[PET-OMat-S (machine-learned potential)] GaInNAs (space group P3m1): second-order elastic constant C44 = 26.65 GPa, maximum zone-centre phonon frequency ω_max of the modelled cell = 499.1 cm⁻¹
[PBE] Al1 Bi2 O6 Ru1 (space group R3, no. 146), periodic 1/1 multilayer (remark: doubtful): electronic DOS in a window of about ±0.4 eV centered on the Fermi energy = 0.365 states/eV per atom, spin polarization near the Fermi level = -72.24 %
[PET-OMat-S (machine-learned potential)] Cr1 Hf2 N4 Ti1 (space group P-3m1, no. 164), periodic 1/1 multilayer: second-order elastic constant C44 = 112.5 GPa, Poisson's ratio from the Hill-averaged bulk and shear moduli = 0.262, longitudinal sound speed in the polycrystalline material = 6.384 km/s, transverse sound velocity v_t of the polycrystalline aggregate = 3.623 km/s, Debye temperature derived from elastic moduli = 540.7 K
[SevenNet-0 (machine-learned potential)] TiNbRu4Al2 (space group P4/mmm), 1 + 1 superlattice: ΔH_f = -0.7 eV atom⁻¹
[PET-OMAD-S (machine-learned potential)] zinc-blende GaAs (space group F-43m): average volume per atom = 23 A^3/atom [observed: volume = 22.59 Å³/atom (diffraction)]
[rSCAN] ordered Hf0.5Zr0.5Ge0.5Si0.5O4 (space group P2, no. 3), periodic 2/2 multilayer (remark: doubtful: it includes the strain energy of another functional's geometry): ΔH_f = -3.2 eV atom⁻¹
[PBE+D3(BJ)] Bi1 Sc1 Se2 Te1, freestanding sheet, bilayer, twist angle 180°, Te above subsurface Se (remark: doubtful): CBM depth below vacuum = 6.1 eV
[PW91] Al1 Ga2 P3 (space group P3m1, no. 156): ΔH_f = -0.5 eV atom⁻¹
[optB86b-vdW] Bi1 Sb1 Se1 Te2, freestanding sheet, two monolayers in the same orientation, tellurium above selenium: calculated minimum direct energy gap = 0.489 eV
[HSE06] carbon, freestanding sheet (remark: doubtful): workfunction = 4.3 eV
[PET-OMAD-S (machine-learned potential)] ZrTi2VGe4 (space group Pmmm): maximum zone-centre phonon frequency ω_max of the modelled cell = 317.5 cm⁻¹
[LDA] ordered W0.5Mo0.5SeTe (space group P3m1, no. 156): hole conductivity effective mass (directional harmonic mean) = 1.045 m₀
[PBE] ordered InP0.5As0.5 (space group Pmn21, no. 31): length of lattice vector a = 4.293 Å, lattice parameter b = 8.606 Å, unit cell dimension c = 6.066 Å, density ρ = 4.973 g/cm^3, mean nearest-neighbour distance = 2.605 Å, average bond length from In to its 4 closest atoms = 2.631 Å
[r2SCAN] ordered SnTe0.5S1.5 (space group C2, no. 5): average bond length from Te to its 2 closest atoms = 2.741 Å
[r²SCAN+D3(BJ)] tin disulfide, freestanding sheet, bilayer, 180° twist, S on top of Sn: E_vac − E_VBM = 7.0 eV
[SCAN] silicon, freestanding sheet (remark: doubtful): workfunction = 4.7 eV
[PBE] Hf2TaNbC2N2 (space group R3m), 2 + 2 superlattice: average volume per atom = 12 A^3/atom
[r2SCAN] GeSb2Se4, sheet (remark: doubtful): CBM depth below vacuum = 5.5 eV
[PBEsol] ordered Hf0.5Zr0.5WN2 (space group P-3m1, no. 164), periodic 1/1 multilayer (remark: doubtful: it includes the strain energy of another functional's geometry): ΔH_f = -0.9 eV atom⁻¹
[SevenNet-l3i5 (machine-learned potential)] Li2SrTaNbO7 (space group P4/mmm), 2 + 2 superlattice: bulk modulus = 109 GPa
[PBE+D3(BJ)] SnTeSe (space group C2/m): density ρ = 6.535 g/cm^3, mean nearest-neighbour distance = 2.814 Å, length of lattice vector a = 13.35 Å, lattice parameter b = 4.028 Å, unit cell dimension c = 7.069 Å, β (conventional cell) = 119.5 deg
[MACE-MPA-0 (machine-learned potential)] ordered ZnS0.25Se0.25Te0.5 (space group P4mm, no. 99): ΔH_f = -0.3 eV atom⁻¹
[PET-OMat-S (machine-learned potential)] ordered NiSe0.5S0.5 (space group P-3m1, no. 164), periodic 2/2 multilayer: ΔH_f = -0.2 eV atom⁻¹
[r²SCAN+D4] InGaS2, sheet, two layers, parallel, S over Ga (remark: doubtful): CBM depth below vacuum = 4.1 eV